Ti2MoCr (space group Fm-3m) was studied in LDA (remark: not the ground state; doubtful: it includes the strain energy of another functional's geometry), where its energy of formation equals 0.11 eV/atom.
Within HSE06, TiRhCu2 intermetallic (space group I4/mmm) (remark: doubtful: differences from other cells or methods may come from unequal k-meshes, smearings or other settings) is found to have a lowest optical phonon at the zone centre (negative if imaginary) of 152.1 cm⁻¹.
the tantalum phosphide TaP (space group I41md) (-2.4% [110] uniaxial strain, lateral dimensions fixed) was studied in r2SCAN, where its lowest optical phonon at the zone centre (negative if imaginary) equals 144.8 cm⁻¹.
Within HSE06, the palladium selenide PdSe (space group P42/mmc) is found to have a volume of 21.9 Å³/atom. Experiment gives PdSe (P42/mbc) a volume of 19.50 Å³/atom (153 K, diffraction).
Within HSE06, PbRuTeO6 (space group P312) (+2% biaxial strain in the (0001) plane) is found to have a largest spin moment on one atom of 1.338 μB, an energy relative to the unstrained cell of 10.51 meV/atom and a mean in-plane stress, positive in tension of 5.833 GPa.
AlB2N3 (space group P3m1) was studied in HSE06, where its computed smallest direct gap equals 5.725 eV.
Cd5SSe2Te2 (space group R3m) was studied in HSE06, where its volume equals 24.4 Å³/atom.
Within PET-OMat-S (machine-learned potential), the calcium iridium nickel silicide CaIrNiSi2 (space group I-4m2) (remark: without LO-TO splitting) is found to have a top optical phonon of 398 cm-1.